First-principles data

CaLaNO in R3m by PBEsol => static permittivity 38
Al3PAs2 in P6_3mc, -1% [1-100] uniaxial strain by PET-OMAD-S+D3(BJ) (machine-learned potential) => volume 21 Å³/atom
Ti2Ni3Al in P4/mmm by HSE06 => elastic constant C33 241.3 GPa, elastic constant C44 75.77 GPa, Poisson's ratio (Hill average) 0.326
YTi2N3 in I4/mmm, at 4.5 gigapascals by PBEsol (remark: without LO-TO splitting) => top optical phonon 621 cm-1
SmYO2Br2 in Imma by rVV10 => largest spin moment on one atom 4.948 μB
orthorhombic bismuth metasilicate in Cmc2_1, -1% [100] uniaxial strain by r2SCAN+D3(BJ)-ATM+SOC => energy relative to the unstrained cell 0.409 meV/atom, uniaxial stress, positive in tension -0.953 GPa
In2O3 (diindium trioxide) in P6_3/mmc, at 4 gigapascals by TPSS => volume 13 Å³/atom; vs expt.: In2O3 (R-3c) at ambient pressure: volume 12.61 Å³/atom (diffraction)
Y3GaAlN5 in R3m by PET-OMat-S (machine-learned potential) => energy of formation -1.1 eV/atom
CdAlAsSe in R3m by PBEsol on HSE06 bands + spin-orbit coupling => electron mobility at 300 K (mean over directions) 1233 cm²/(V s), electron mobility at 300 K (in the basal plane) 1181 cm²/(V s), electron mobility at 300 K (along c) 1338 cm²/(V s), electron mobility at 300 K (in the strained plane, on average) 1181 cm²/(V s), electron mobility at 300 K (normal to the strained plane) 1338 cm²/(V s), hole mobility at 300 K (mean over directions) 138.7 cm²/(V s)
BeAg2SnS4 in I-4 by PBEsol => volume 21 Å³/atom
L12 TiNi3 in Pm-3m by r2SCAN+rVV10 (remark: doubtful: it includes the strain energy of another functional's geometry) => energy of formation -0.5 eV/atom; vs expt.: TiNi3 (hexagonal, P63/mmc): formation enthalpy -139.3 kJ/mol, or -0.3609 eV/atom (298 K)
La2AsTe in P4/mmm by HISS => bulk modulus 68 GPa
MgZnSe2 in R3m by optB88-vdW => mean electron mass 0.13 m_e
MgRuGa in Cmcm by MACE-MPA-0 (machine-learned potential) (remark: without LO-TO splitting) => top optical phonon 323 cm-1
CuGe2As3 in Imm2 by HSE06 => volume 22 Å³/atom
SrPtCuZn in R3m by PBEsol => density of states within about 0.2 eV of the Fermi level 0.387 states/eV per atom, mean Fermi velocity 6.139 10⁵ m/s
Ta2Se in P4/nmm by r2SCAN (remark: doubtful) => resistivity from phonons at 300 K (in the basal plane) 132.5 μΩ cm, resistivity from phonons at 300 K (along c) 421.8 μΩ cm, electron-phonon coupling constant λ 2.004, electrons' mean free path at 300 K 1.928 nm; vs expt.: electron–phonon coupling constant 0.61 (layered tetragonal, tP6, ceramic, by McMillan's formula, heat capacity with McMillan equation)
Y2Pt2Zn in Immm by OFR2 (remark: doubtful: it includes the strain energy of another functional's geometry) => energy of formation -1.1 eV/atom
LaIrGa3 in Fmm2 by MACE-MPA-0 (machine-learned potential) => volume 20 Å³/atom
TaWTi2C4 in Pmm2 by r2SCAN => calculated band gap 0.0 eV
Mo3TaSe6Te2 in P2/m by rVV10 => density of states within about 0.4 eV of the Fermi level 0.593 states/eV per atom, shear modulus (Hill average) 24.05 GPa, Young's modulus (Hill average) 60.64 GPa, Poisson's ratio (Hill average) 0.260
NbRuMo2 in F-43m by LDA (VWN) => density of states within about 0.2 eV of the Fermi level 1.002 states/eV per atom
CeIrSi3 in I4mm by PBEsol (remark: doubtful) => net moment 0.1 μB/atom
KLi2P in R3m by B3LYP => calculated band gap 1.5 eV